DFT-PBEsol gives GaAl2As3 (I-4m2) a computed direct band gap of 1.212 eV. DFT-PBEsol predicts that NaYS₂ (R3̄m, no. 166) has a ρ_calc of 3.312 g cm⁻³, a mean nearest-neighbor separation of 2.765 Å, a cell length a of 3.934 Å, a c-axis length of 19.75 Å and an avg. NN distance at the Y site (6 neighbors) of 2.722 Å. In the lab, it shows a = 3.968, c = 19.89 Å (powder, diffraction). DFT (LDA) gives SnHgS₂ (P4̄m2, no. 115) a cell volume per atom of 28.1 Å^3/atom. HSE06@PBE predicts that ordered Cd₀.₅Zn₀.₅Se (P4̄m2, no. 115) has a computed band gap E_g of 1.72 eV. As measured, Cd0.5Zn0.5Se (alloy, F-43m) has a band gap of 2.1 eV (experimental value quoted from Adachi's 2009 compilation).